First-principles data

| Formula | Symmetry | Case | Theory | Remark | Result | experimental value |
|---|---|---|---|---|---|---|
| Rb2In2PbSn | P4mm | +5.4% shear strain between [001] and [110] | PBEsol | - | strain energy 2.282 meV atom⁻¹; tangential stress 0.392 GPa | - |
| Ni2Cu | No. 164 | - | PBEsol | - | magnetization M 0.28 μB per atom | - |
| CoNiAu2Sn8 | I4/mmm | - | HSE06 | - | bulk elastic modulus 81 GPa | - |
| Ni2AgCuIn2 | No. 156 | -3% (11-20) biaxial strain, out-of-plane dimension fixed | r2SCAN | without LO-TO splitting | highest Γ-point phonon frequency 240 1/cm | - |
| Al3Ga | No. 221 | - | LDA | without LO-TO splitting | highest Γ-point phonon frequency 296 1/cm | - |
| MoPd2 | No. 139 | - | HSEsol | - | D(E) averaged from about 0.2 eV below to about 0.2 eV above EF 0.521 states/eV per atom; mean magnitude of the group velocity on the Fermi surface 2.954 10⁵ m/s | - |
| Sc4As3Se | No. 221 | - | TPSS | - | D(E) averaged from about 0.2 eV below to about 0.2 eV above EF 0.229 states/eV per atom | - |
| HfNi4Ga | No. 65 | - | HSE06 | - | average volume per atom 12.9 Å3/atom | - |
| MgZn2SeTe2 | P3m1 | - | HSE06 | - | electron effective mass 0.16 m_e | - |
| Ti8Fe3Ni | No. 89 | - | r2SCAN | - | C33 270.8 GPa; C44 31.86 GPa; Voigt-Reuss-Hill Poisson ratio ν_VRH 0.425 | - |
| GaAl4N5 | No. 160 | - | PET-OMAD-S+D3(BJ) (machine-learned potential) | without LO-TO splitting | highest Γ-point phonon frequency 838 1/cm | - |
| In3AlAs4 | No. 215 | - | PBEsol | - | computed band-gap energy 0.20 eV | - |
| Sr4PtPd | No. 2 | - | PBEsol | - | D(E) averaged from about 0.4 eV below to about 0.4 eV above EF 0.479 states/eV per atom | - |
| Ta4W | No. 166 | - | rev-vdW-DF2 | without LO-TO splitting | highest Γ-point phonon frequency 172 1/cm | - |
| silver gallium oxide (AgGaO2) | No. 122 | - | SevenNet-0 (machine-learned potential) | doubtful: the cell is unstable against strain in DFT | bulk elastic modulus 100 GPa | AgGaO2 (delafossite, R-3m): bulk modulus = 172 GPa (powder, high-pressure X-ray diffraction) |
| Rh5Ni | No. 123 | - | PBEsol | - | C33 410.6 GPa; C44 199.8 GPa; Voigt-Reuss-Hill Poisson ratio ν_VRH 0.266; isotropic aggregate VP 6.367 km/s; polycrystalline transverse sound velocity 3.593 km/s; Debye temperature derived from elastic moduli 505.9 K | - |